Computed values

1. triclinic GaCl3 [P-1, #2], 1.5 GPa: r2SCAN+D3(BJ) (remark: without LO-TO splitting) highest-frequency Γ mode without LO–TO splitting 452 cm^-1
2. GeH3Cl [Cmc21], at 3 GPa: r2SCAN+D3(BJ) (remark: without LO-TO splitting) highest-frequency Γ mode without LO–TO splitting 2282 cm^-1
3. cubic AlLiCs2Cl6 [Fm-3m, #225]: HSE06 (remark: without LO-TO splitting) highest-frequency Γ mode without LO–TO splitting 330 cm^-1
4. ScIrNiIn [F-43m]: MACE-MPA-0 (machine-learned potential) (remark: without LO-TO splitting) highest-frequency Γ mode without LO–TO splitting 204 cm^-1
5. cubic NiSi2 [Fm-3m, #225], -1.5% biaxial strain parallel to (110): GFN1-xTB (tight binding) (remark: without LO-TO splitting) highest-frequency Γ mode without LO–TO splitting 220 cm^-1
6. orthorhombic Co2MnGd2 [Immm, #71]: PBEsol (remark: not the ground state; without LO-TO splitting) highest-frequency Γ mode without LO–TO splitting 235 cm^-1
7. tetragonal Cu4Ti3 [I4/mmm, #139], uniaxially strained by +0.5% along [001]: MACE-MPA-0 (machine-learned potential) (remark: without LO-TO splitting) highest-frequency Γ mode without LO–TO splitting 284 cm^-1
8. cubic In2AgSc [Fm-3m, #225]: SevenNet-l3i5 (machine-learned potential) (remark: without LO-TO splitting) highest-frequency Γ mode without LO–TO splitting 135 cm^-1
9. monoclinic Ag3ScAs2O8 [C2/m, #12], uniaxially strained by +1% along [010]: r2SCAN (remark: without LO-TO splitting) highest-frequency Γ mode without LO–TO splitting 852 cm^-1
10. orthorhombic CdP2 [Pna21, #33], (001)-plane biaxial strain: +2.4%, cell clamped out of plane: PBEsol (remark: without LO-TO splitting) highest-frequency Γ mode without LO–TO splitting 441 cm^-1; vs experiment: unstrained CdP2 (P43212): highest zone-centre phonon 465.7 cm⁻¹ (single crystal, infrared reflectance)
11. orthorhombic ZnRhMg [Amm2, #38], (100)-plane biaxial strain: +3%, cell clamped out of plane: PBEsol (remark: without LO-TO splitting) highest-frequency Γ mode without LO–TO splitting 316 cm^-1
12. trigonal PbSi5C4Ge2 [P3m1, #156]: r2SCAN (remark: without LO-TO splitting) highest-frequency Γ mode without LO–TO splitting 836 cm^-1
13. monoclinic NaRb5C2O6F2 [Pm, #6]: PBEsol (remark: without LO-TO splitting) highest-frequency Γ mode without LO–TO splitting 1418 cm^-1
14. BiCuO4 [Cmmm], -0.5% biaxial strain in the (001) plane: HSE06 (remark: without LO-TO splitting) highest-frequency Γ mode without LO–TO splitting 725 cm^-1
15. tetragonal BaSe2S [P-421m, #113], uniaxially strained by -3% along [100]: PET-OMat-S (machine-learned potential) (remark: without LO-TO splitting) highest-frequency Γ mode without LO–TO splitting 351 cm^-1
16. monoclinic ScLa2SbTe6 [Cm, #8]: MACE-MPA-0+D3(BJ) (machine-learned potential) (remark: without LO-TO splitting) highest-frequency Γ mode without LO–TO splitting 204 cm^-1
17. tetragonal CdMgK2P2 [P-4m2, #115]: r2SCAN (remark: without LO-TO splitting) highest-frequency Γ mode without LO–TO splitting 303 cm^-1
18. trigonal Mn2CaAs2 [P-3m1, #164], +3% biaxial strain parallel to (0001): HISS (remark: not the ground state; without LO-TO splitting) highest-frequency Γ mode without LO–TO splitting 215 cm^-1
19. CdI2-type VI2 [P-3m1], -3% uniaxial strain along [1-100]: HSE06+D3 (remark: without LO-TO splitting) highest-frequency Γ mode without LO–TO splitting 218 cm^-1
20. rhombohedral SnCdMg2S4 [R3m, #160], at the lattice parameters of Mg2CdZnS4: PET-MAD-S 1.6 (machine-learned potential) (remark: without LO-TO splitting) highest-frequency Γ mode without LO–TO splitting 386 cm^-1
21. orthorhombic WNb [Cmmm, #65]: PBEsol (remark: without LO-TO splitting) highest-frequency Γ mode without LO–TO splitting 236 cm^-1
22. monoclinic Tl2Ag2S3Se [C2, #5]: PET-MAD-S 1.6 (machine-learned potential) (remark: without LO-TO splitting) highest-frequency Γ mode without LO–TO splitting 280 cm^-1
23. antiperovskite SnCa3O, +2.25% biaxial strain parallel to (110): PBEsol (remark: without LO-TO splitting) highest-frequency Γ mode without LO–TO splitting 287 cm^-1
24. monoclinic LiO8 [Cm, #8], shear strain of +1.5% between the [010] and [100] directions: r2SCAN (remark: without LO-TO splitting) highest-frequency Γ mode without LO–TO splitting 1540 cm^-1
25. cubic InRh2Li [Fm-3m, #225]: PET-OMat-S (machine-learned potential) (remark: without LO-TO splitting) highest-frequency Γ mode without LO–TO splitting 361 cm^-1
26. hexagonal TiSe [P63/mmc, #194], uniaxially strained by +1% along [0001]: LDA (remark: without LO-TO splitting) highest-frequency Γ mode without LO–TO splitting 271 cm^-1
27. Al2SSe2 [Cc], -1% biaxial strain in the (010) plane: r2SCAN (remark: without LO-TO splitting) highest-frequency Γ mode without LO–TO splitting 493 cm^-1
28. monoclinic Sc2S3 [C2/m, #12]: LDA (remark: without LO-TO splitting) highest-frequency Γ mode without LO–TO splitting 386 cm^-1
29. cubic PbNi2Ti [Fm-3m, #225], at the lattice parameters of TiNi2Sn: r2SCAN (remark: without LO-TO splitting) highest-frequency Γ mode without LO–TO splitting 214 cm^-1
30. rhombohedral ZnHg2MgSe4 [R3m, #160], uniaxially strained by +2.4% along [0001]: GAM (remark: without LO-TO splitting) highest-frequency Γ mode without LO–TO splitting 258 cm^-1
31. Y2FeZnC [P4/mmm], +3.6% uniaxial strain along [110]: AM05 (remark: without LO-TO splitting) highest-frequency Γ mode without LO–TO splitting 775 cm^-1
32. Ni2Cu2Sn [I4mm]: HSE06 (remark: without LO-TO splitting) highest-frequency Γ mode without LO–TO splitting 221 cm^-1